| Compound | Symmetry | Case | Functional | Remark | Work function φ [eV] | observed |
|---|---|---|---|---|---|---|
| full-Heusler Fe2TiSi(110) | - | slab thickness = 4.0 Å | DFT (PBEsol) | doubtful | 4.36 | - |
| ordered ReS0.5Se0.5Te | - | As(S) in a sheet, 1-in-6 replacement | r2SCAN meta-GGA | - | 5.12 | - |
| AuMgBa2(110) | P4/mmm | slab thickness = 11.4 Å | DFT (PBEsol) | - | 2.48 | - |
| In2ZnAg4(100) | C2/m | slab thickness = 11.6 Å | r2SCAN meta-GGA | - | 3.95 | - |
| InTa3(110) | P4/mmm | slab thickness = 9.6 Å | SG4 | - | 4.74 | - |
| PtTe2 | P63mc | atomically thin sheet, 4-layer | r2SCAN+rVV10 | - | 4.42 | PtTe2 (1T, P-3m1): work function 4.65 eV (single crystal, (001) face, ultraviolet photoelectron spectroscopy) |
| Co3AgCu2 | P3m1 | (11-20) surface, 7.7 Å film | optB88-vdW | doubtful: the cells may differ in a second way, such as a distortion that only some of them made, so their differences needn't come from the stated change | 4.14 | - |
| Hf3SnSe6Te2 | - | Br substituting for Te (next to 3 Hf) in a sheet, 1 in 6 | r2SCAN meta-GGA | doubtful | 5.38 | - |
| MoHfTi2C4(010) | C2/m | slab thickness = 6.2 Å | DFT (PBEsol) | - | 4.00 | - |
| ScCuGa2 | Cmcm | (001) surface, 9.5 Å film | r2SCAN+SOC | - | 4.36 | - |
| Cu2NiCo4(11-20) | R3m | slab thickness = 3.7 Å | r2SCAN+rVV10 | - | 4.44 | - |
| GaMo2C(11-20) | R3m | slab thickness = 4.5 Å | r2SCAN meta-GGA | - | 4.09 | - |